Calculations on CaTiO3 (No. 38) with r²SCAN yield a volume of 12 Å³/atom. In the lab, CaTiO3 (Pnma) shows a volume of 11.18 Å³/atom (diffraction).
With HISS, we obtain for Sc3UCo6Ge2 (P3m1) a volume of 14 Å³/atom.
Calculations on GePb8C3 (No. 156) (biaxially strained by +1% in the (0001) plane) with rev-vdW-DF2 yield a volume of 27 Å³/atom.
Calculations on Nd2MnIr4As3 (No. 115) with PBEsol yield a volume of 17 Å³/atom.
Calculations on Pt3Rh2Al (No. 65) with HISS yield a volume of 14 Å³/atom.
With HSE06, we obtain for LaYSbBi (R3m) (-1% uniaxial strain along [11-20]) a volume of 33 Å³/atom.
With r2SCAN+D3(BJ), we obtain for TaS2 (No. 205) a volume of 18 Å³/atom. When TaS2 (Fmm2) is measured, the volume is 35.06 Å³/atom (diffraction).
Calculations on TiCo3CuAl (No. 38) with PBEsol yield a volume of 12 Å³/atom.
Calculations on C4H20Cl6Ir2O6 (P-1) (+1.6% biaxial strain in the (001) plane) with rVV10 yield a volume of 11 Å³/atom.
With r²SCAN, we obtain for TlInSe (No. 12) (biaxially strained by +0.5% in the (001) plane) a volume of 31 Å³/atom.
With SevenNet-l3i5 (machine-learned potential), we obtain for Hf6SiGe5 (No. 5) a volume of 18 Å³/atom.
Calculations on Mo2Ga2C (No. 194) (uniaxial strain ε = -1.6% along [0001]) with optPBE-vdW yield a volume of 15 Å³/atom.